Simulation summary

Task: estimate the r2SCAN+rVV10 result for Ca2Ag2STeF2 (P4mm).
Answer: electron effective mass 0.33 m_e

Q: What does AFQMC give for CsBH2F2 (Imm2)?
A: The cohesive energy is 3.988 eV atom⁻¹.

Q: What does LDA give for C2H4P4 (Cc) (under 3 GPa pressure)?
A: The electron effective mass is 0.58 m_e.

Task: estimate the PBEsol result for CuAg7 (I4/mmm) (remark: doubtful).
Answer: electronic density of states near the Fermi level (within about 0.4 eV) 0.293 states/eV per atom

Q: What does HSE06 give for Eu2H3Cl (P-3m1) (+1.6% biaxial strain in the (0001) plane)?
A: The theoretical bandgap energy is 1.36 eV.

Q: What does M06-2X give for coronene (C24H12) (under 6 GPa pressure)?
A: The theoretical minimum vertical band gap is 5.016 eV.
Measurements on C24H12 (P21/c) find an optical gap of 2.8 eV (film, 100 nm, electron energy-loss spectroscopy).

Q: What does LDA give for LiHfPd2 (Fm-3m)?
A: The atomic volume is 15.2 Å³ per atom.

Task: estimate the r2SCAN result for HfCuSi (Pnma).
Answer: atomic volume 14.9 Å³ per atom